{"compound": "Mg2TiSn3O10 (magnesium titanium tin oxide)", "space_group": "Cm, no. 8", "method": "LDA", "calculated min. direct gap [eV]": 2.845}
{"compound": "ordered In0.5Al0.5As", "space_group": "F-43m, no. 216", "method": "PBE0", "calculated min. direct gap [eV]": 2.180}
{"compound": "HfSeS", "space_group": "P-3m1, no. 164", "system": "-1.5% biaxial strain in the (0001) plane", "method": "r²SCAN+rVV10", "calculated min. direct gap [eV]": 1.193}
{"compound": "Sr2TiN2I2", "space_group": "I4/mmm, no. 139", "system": "at 10 GPa", "method": "HSE", "calculated min. direct gap [eV]": 1.308}
{"compound": "HgZnSSe", "space_group": "P3m1", "method": "r²SCAN", "calculated min. direct gap [eV]": 0.707}
{"compound": "Zn3SeTe2", "space_group": "I-4m2, no. 119", "method": "mBJ", "calculated min. direct gap [eV]": 2.341}
{"compound": "PbSnO3 (lead tin oxide)", "space_group": "Amm2, no. 38", "method": "GGA-PBEsol", "calculated min. direct gap [eV]": 2.355, "lab value": "PbSnO3 (Fd-3m): band gap 2.8 eV (powder, UV-vis diffuse reflectance)"}
{"compound": "rutile TiO2", "space_group": "P42/mnm", "system": "-1% uniaxial strain along [100]", "method": "GGA-PBEsol", "calculated min. direct gap [eV]": 1.847, "lab value": "unstrained TiO2 (rutile, P42/mnm): smallest direct gap 3.2 eV"}
{"compound": "PbMgSSe", "space_group": "R3m, no. 160", "system": "at 6 GPa", "method": "RPBE", "calculated min. direct gap [eV]": 2.450}
{"compound": "In2Te3 (indium telluride)", "space_group": "Cc, no. 9", "system": "on the lattice of Ga2Te3", "method": "LDA", "calculated min. direct gap [eV]": 0.148, "lab value": "unstrained In2Te3 (F-43m): smallest direct gap 1.14 eV (298 K)"}
{"compound": "ZnHgI4", "space_group": "P-4m2", "system": "-2.4% biaxial strain in the (001) plane", "method": "HSE06@PBE", "calculated min. direct gap [eV]": 2.519}
{"compound": "In2GeSiO7", "space_group": "Cm, no. 8", "system": "-1% biaxial strain in the (001) plane", "method": "HSE06@PBE", "calculated min. direct gap [eV]": 4.447}